Computed values

- Ga2AlAs2P (space group I-4m2, #119): PBE+D3 aggregate shear-wave velocity V_S 3.208 km/s, θ_D from elastic constants 375.7 K
- BiRuO3 (space group R3m): r²SCAN near-Fermi-level density of states (DOS, window half-width ≈ 0.4 eV) 0.592 states/eV per atom
- wurtzite InAs (space group P63mc), -4.5% biaxial strain in the (0001) plane: GGA-PBE unit cell dimension a 4.172 Å, lattice parameter c 7.356 Å, mass density 5.683 g/cm^3, mean nearest-neighbour distance 2.612 Å, shortest bond length from In to its first coordination sphere 2.612 Å, longest center-to-vertex distance in the In coordination polyhedron 2.667 Å [measured: unstrained InAs (F-43m): density = 5.66 g/cm³ (300 K); unstrained InAs (wurtzite, P63mc): a = 4.274 Å]
- ordered Mg0.5Zn0.5Cu3 (space group P4/mmm, #123): PET-OMAD-S (machine-learned potential) elastic stiffness constant C44 79.45 GPa, Poisson's ratio (Hill) 0.315, longitudinal sound velocity v_l (polycrystalline) 4.813 km/s, aggregate shear-wave velocity V_S 2.499 km/s, θ_D from elastic constants 361.2 K
- ordered Sn0.4Si0.6 (space group Imm2, #44), +0.75% shear strain between [100] and [001]: GGA-PBE mean nearest-neighbour distance 2.533 Å, shortest bond length from Sn to its first coordination sphere 2.596 Å, longest center-to-vertex distance in the Sn coordination polyhedron 2.799 Å
- CdAl2SnO6 (space group P-6m2), at 9 GPa: MACE-MPA-0 (machine-learned potential) average volume per atom 11.9 Å^3/atom
- LaTaO4 (space group P2/c, #13), +1% uniaxial strain along [001]: WC average volume per atom 13.7 Å^3/atom [measured: unstrained LaTaO4 (Cmc21): volume = 13.72 Å³/atom (diffraction)]
- fcc Cu: BLYP near-Fermi-level density of states (DOS, window half-width ≈ 0.2 eV) 0.294 states/eV per atom, mean Fermi speed 11.44 10⁵ m/s
- KNaPbN2 (space group P-4m2): GGA-PBEsol (remark: doubtful: it includes the strain energy of another functional's geometry) E_form 0.50 eV/atom
- Li9Sn4 (space group P63/mmc, #194), +1.6% biaxial strain in the (0001) plane, other dimensions held: GGA-PBE mean nearest-neighbour distance 2.823 Å, shortest bond length from Sn to its first coordination sphere 2.695 Å, longest center-to-vertex distance in the Sn coordination polyhedron 3.391 Å
- CrTaO4 (space group Cmmm, #65), -3% biaxial strain in the (001) plane: MACE-MPA-0 (machine-learned potential) frequency of the lowest Γ-point optical mode (negative values denote imaginary frequencies) 44.69 cm⁻¹
- Ga7BP8 (space group Pm, #6): GGA-PBEsol electron band mass 0.26 m₀
- LaLuAl2O6 (space group R32, #155): GGA-PBEsol frequency of the lowest Γ-point optical mode (negative values denote imaginary frequencies) -124.4 cm⁻¹, mean high-frequency relative permittivity 4.365, n_avg (long-wavelength limit, mean over directions) 2.089, signed birefringence (n_ε − n_ω) -0.041
- ordered BaHf0.5Zr0.5As2 (space group P4mm, #99): GGA-PBEsol mass density 5.871 g/cm^3, mean nearest-neighbour distance 2.694 Å, unit cell dimension a 5.010 Å, lattice parameter c 9.512 Å, mean first-shell distance at the As site 2.599 Å
- SrLaFeTiO6 (space group F-43m, #216), +0.75% uniaxial strain along [111]: LAK magnetic moment per atom 0.23 μB/atom
- monoclinic HfO2, -2% uniaxial strain along [010]: GGA-PBE (remark: doubtful) harmonic mean of the directional hole effective masses 2.470 m₀
- Hf2AgCd (space group P4mm, #99): PET-OMAD-S (machine-learned potential) (remark: without LO-TO splitting) highest optical phonon frequency at Γ 158 cm⁻¹
- L12 Ni3Pd (space group Pm-3m): GGA-PBEsol bulk modulus K 215 GPa
- TiSi2 (space group Fm-3m, #225): PET-MAD-S 1.6 (machine-learned potential) average volume per atom 17.2 Å^3/atom [measured: TiSi2 (Fddd): volume = 14.14 Å³/atom (diffraction)]
- Hf2ZrTiSi4 (space group Pm), +0.75% biaxial strain in the (100) plane: PET-OMAD-S (machine-learned potential) E_strained − E_unstrained 1.746 meV atom⁻¹, half-trace of the in-plane stress tensor (compression negative) 2.239 GPa
- Zr2Ge2TeO (space group P4mm), at 5 GPa: GGA-PBE (remark: doubtful: the average over energy may be far from the value at the Fermi level itself, and can even change the other way) near-Fermi-level density of states (DOS, window half-width ≈ 0.2 eV) 0.164 states/eV per atom
- ordered InP0.5As0.5 (space group Pm, #6): revPBE (remark: doubtful: it includes the strain energy of another functional's geometry) E_form -0.22 eV/atom
- In6N5P (space group P3m1, #156): GGA-PBEsol elastic stiffness constant C44 34.31 GPa
- KNaMgF4 (space group I4mm, #107), -2.4% biaxial strain in the (001) plane: GGA-PBEsol (remark: doubtful) longest center-to-vertex distance in the K coordination polyhedron 2.741 Å
- ordered AlSe0.75S0.25 (space group Cm, #8): PET-OMat-S+D3(BJ) (machine-learned potential) bulk modulus K 29 GPa
- Ta3NbCo8 (space group R3m), spins ferromagnetic: LAK near-Fermi-level density of states (DOS, window half-width ≈ 0.4 eV) 0.797 states/eV per atom, electron spin polarization in an energy window around E_F -6.71 %, largest local spin magnetic moment μ_spin 1.577 μB
- Sb2SeTe2, atomically thin sheet, +3% biaxial strain in its plane: PET-OMat-S (machine-learned potential) (remark: without LO-TO splitting) highest optical phonon frequency at Γ 160 cm⁻¹
- ZnSiN2 (space group R3m, #160): GGA-PBE (remark: doubtful) static ε_r 11.4
- Cd4N (space group Pm-3m, #221): DFT-LDA total DOS at the Fermi energy 0.476 states/eV per atom
- SnZnO2 (space group P4mm, #99): DFT-LDA (remark: doubtful: it includes the strain energy of another functional's geometry) E_form -1.38 eV/atom
- La2Co2O3Se2 (space group I4/mmm, #139), spins ferromagnetic: GGA-PBEsol (remark: doubtful) near-Fermi-level density of states (DOS, window half-width ≈ 0.2 eV) 0.609 states/eV per atom, electron spin polarization in an energy window around E_F -28.38 %
- Cs4CdCo3F12 (space group C2, #5): r²SCAN largest local spin magnetic moment μ_spin 2.760 μB